When In2Al4As5Sb (#156) is calculated with DFT-r2SCAN, the theoretical Eg is 0.8 eV. When Fe3Au5 (#10) (constrained to the Fe3Ir5 lattice) is calculated with DFT-r2SCAN (remark: doubtful: the cell isn't fully relaxed), the DOS within ~0.4 eV of EF is 0.714 states/eV per atom and the largest local magnetic moment (spin contribution) is 3.019 μ_B. When rock-salt InP is calculated with DFT-r2SCAN, the atomic volume is 21 Å3/atom. In experiments on InP (F-43m), the volume is 25.27 Å³/atom (diffraction). When CTe2 (#60) (-2.4% (001) biaxial strain) is calculated with r²SCAN+D3(BJ) (remark: doubtful), the conduction-band effective mass is 0.61 mₑ. We ran DFT-r2SCAN on Ni3S (#12) (under an applied pressure of 10 GPa) and found that its cell length a is 7.782 Å, its b-axis lattice constant is 3.427 Å, its unit cell dimension c is 6.808 Å, its ρ is 7.812 g/cm3, its mean distance to the closest neighbouring atom is 2.176 Å and its distance from nickel to the closest atom in its first coordination shell is 2.146 Å. When SnNb2O6 (#15) is calculated with DFT-r2SCAN, the conduction-band effective mass is 1.59 mₑ. We ran r²SCAN+D3(BJ)-ATM on Hf3Ti3CN2 (#157) and found that its formation energy is -1.2 eV per atom. When CaAuZn2Ge (I4mm) is calculated with DFT-r2SCAN, the DOS within ~0.2 eV of EF is 0.299 states/eV per atom, the Voigt–Reuss–Hill shear modulus is 31.73 GPa, the Hill Young's modulus EH is 83.92 GPa, the C11 is 132.4 GPa, the C12 is 28.38 GPa and the C13 is 65.00 GPa. When C4Cl4S3 (#2) (under an applied pressure of 4.5 GPa) is calculated with r²SCAN+D3(BJ), the atomic volume is 17 Å3/atom. Experiment gives C4Cl4S3 (P-1) at ambient pressure a volume of 21.18 Å³/atom (180 K, diffraction). We ran DFT-r2SCAN on CoCu (P-3m1) (at 10 GPa) and found that its DOS within ~0.2 eV of EF is 0.575 states/eV per atom, its spin polarization near EF is -54.43 % and its largest local magnetic moment (spin contribution) is 1.825 μ_B. When GaCoF6 (#148) (under an applied pressure of 10 GPa) is calculated with DFT-r2SCAN, the cell length a is 4.606 Å, the unit cell dimension c is 13.10 Å, the ρ is 5.021 g/cm3, the distance from cobalt to the closest atom in its first coordination shell is 1.885 Å, the longest Co–neighbour distance in the first coordination sphere is 1.885 Å and the relative volume change is -13.23 %. We ran HISS on TaWN2 (Imm2) and found that its theoretical Eg is 0.0 eV.